First-principles data

Crystal  Space group  System  Theory  Remark  Result  measured
Zr5TaIr2  P-4m2  -  SevenNet-l3i5 (machine-learned potential)  -  V/N 19.6 Å3/atom  -
8H-silicon carbide  -  (0001) plane strained biaxially by +1%  r2SCAN  without LO-TO splitting  highest Γ-point phonon frequency 954 cm^-1  unstrained SiC (3-layer polytype, F-43m): highest zone-centre phonon = 795 cm⁻¹ (Raman)
In3Ga2Al2N7  #119  -  LDA  -  V/N 12.5 Å3/atom  -
Mg2InSbO6  #146  -  DSH  -  calculated E_gap 5.51 eV  -
ScSi (scandium monosilicide)  #63  at the lattice parameters of YSi  OFR2  -  density of electronic states g(E) within roughly 0.2 eV on either side of the Fermi level 0.593 states/eV per atom; average Fermi velocity 3.839 10⁵ m/s  -
CaGe4O9  #5  (010) plane strained biaxially by +1%  PBE0-1/3  -  calculated E_gap 6.70 eV  -
CsKLi2Te2  #99  -  PBEsol  -  directionally averaged hole effective mass (harmonic mean) 0.716 m_e; VRH shear modulus G 9.35 GPa; Hill Young's modulus E_H 23.61 GPa; C11 36.85 GPa; C12 7.52 GPa  -
Si6CSn2Ge3  #5  (001) plane strained biaxially by +1.6%  PBEsol  without LO-TO splitting  highest Γ-point phonon frequency 628 cm^-1  -